First-principles data

With HSE06+D3, we obtain for InAlS2Se [Cmc21] (biaxial ε∥ = +3%, (010) plane) a calculated smallest direct gap of 2.436 eV, an energy relative to the unstrained cell of 15.83 meV/atom and a mean in-plane stress, positive in tension of 3.502 GPa.

Calculations on Nb2TaSiGe5 [C2] with DFT-PBEsol yield a formation energy of -0.44 eV/atom.

With HSE12, we obtain for GeH3BCl5NSi [P21/m] (at 3 GPa) a calculated band gap of 6.41 eV.

With DFT-r2SCAN, we obtain for InGa4AlN6 [P3] a hole mass (harmonic mean over directions) of 0.464 m_e and a median energy of the optical transitions of 7.925 eV.

With optB86b-vdW, we obtain for FeIn2S4 [I-4] (remark: doubtful: it includes the strain energy of another functional's geometry) a formation energy of -0.54 eV/atom.

With r2SCAN+D3(BJ), we obtain for ZrVS2Se2 [P-6m2] (on the lattice of MoVS2Se2) a net magnetic moment of 0.15 μB/atom.

Calculations on SiO2 [Ama2] with DFT-r2SCAN yield a density of 2.182 g/cm³, a mean distance to the nearest neighbour of 1.611 Å, a lattice constant a of 8.311 Å, a lattice constant b of 8.812 Å, a lattice constant c of 4.994 Å and a mean distance from the Si site to its 4 nearest neighbours of 1.612 Å. Measurements on SiO2 (hexagonal) find a density of 2650 kg/m³ (298 K).

Calculations on Cd2ZnS2Se [P3m1] (at 6 GPa) with DFT-PBEsol yield a volume of 21.9 Å³/atom.

Calculations on La5Y3Sb8 [R-3m] (+2.25% (0001) biaxial strain, out-of-plane dimension fixed) with PET-OMAD-S (machine-learned potential) yield an energy relative to the unstrained cell of 10.41 meV/atom and a mean in-plane stress, positive in tension of 2.238 GPa.

With DFT-r2SCAN, we obtain for P2-NaCoO2 a volume of 9.3 Å³/atom.

Calculations on V3Mn4Si [Pmmm] with PBEsol+DMFT yield a largest lasting moment of a d shell in the paramagnet of 0.593 μB, a largest instantaneous moment of a d shell of 2.108 μB and a mass enhancement of the quasiparticles of 1.647.

Calculations on Al2O3 [Pnma] with HSE06+BSE yield a binding energy of the lowest direct exciton of 0.889 eV, an energy of the lowest bright exciton of 4.646 eV and a refractive index at 589 nm with excitons of 1.685. When Al2O3 (R-3c) is measured, the exciton binding is 0.13 eV (from a model of the critical points, by vacuum ultraviolet spectroscopy). When Al2O3 (rhombohedral, R-3c) is measured, the refractive index is 1.75 (293 K).